Calculated properties

| Crystal | Symmetry | System | measured | Functional | Remark | Result |
|---|---|---|---|---|---|---|
| HfZrCo2Zn | Imm2 | - | - | PBEsol | without LO-TO splitting | highest zone-center phonon frequency 264 cm⁻¹ |
| tetragonal Sc3Cu3SiSe8 | No. 81 | -1.2% isotropic strain within the (001) plane | - | r2SCANh | - | theoretical smallest direct gap 2.343 eV |
| monoclinic calcium cobalt carbide (Ca3CoC4) | No. 12 | - | - | AM05 | - | volume 15.0 Å³ per atom |
| trigonal magnesium lanthanum nickel phosphide (MgLaNi2P2) | No. 164 | - | - | vdW-DF-C09 | - | density of states within about 0.2 eV of the Fermi level 0.467 states/eV per atom |
| orthorhombic calcium cadmium oxide (Ca3CdO4) | No. 47 | -1% isotropic strain within the (001) plane | - | r2SCAN+D3(BJ)-ATM | - | lowest optical phonon at the zone centre (negative if imaginary) 112.9 cm⁻¹; mean electronic relative permittivity 3.923; long-wavelength refractive index (mean over directions) 1.981 |
| rhombohedral indium gallium aluminum phosphide (In3Ga3AlP7) | No. 160 | - | - | HSE06 | - | theoretical smallest direct gap 1.706 eV |
| tetragonal TiNI | No. 129 | - | - | rVV10 | - | formation energy -1.19 eV per atom |
| gallium arsenide (GaAs) | - | - | highest zone-centre phonon = 267.5 cm⁻¹ (zone-centre TO phonon) | optPBE-vdW | without LO-TO splitting | highest zone-center phonon frequency 249 cm⁻¹ |
| cubic GeC2N4 | No. 224 | - | - | PBEsol | doubtful: two programs disagree under PBEsol | formation energy 0.25 eV per atom |
| trigonal AlGa2N2As | No. 156 | under 2 GPa pressure | - | r2SCAN | - | lattice constant a 3.386 Å; lattice constant c 17.03 Å; density 5.291 g/cm³; mean distance to the nearest neighbour 2.012 Å; shortest distance from Ga to its first shell of neighbours 1.945 Å; longest distance from Ga to its first shell of neighbours 2.028 Å |
| monoclinic lanthanum lutetium yttrium oxide (LaLuY2O6) | No. 6 | under uniaxial strain of +1% in the [100] direction, other dimensions fixed | - | r2SCAN | - | lowest optical phonon at the zone centre (negative if imaginary) 80.73 cm⁻¹; mean electronic relative permittivity 4.229; long-wavelength refractive index (mean over directions) 2.057 |
| trigonal W3Hf2CN4 | No. 156 | - | - | PBEsol | - | formation energy -0.83 eV per atom |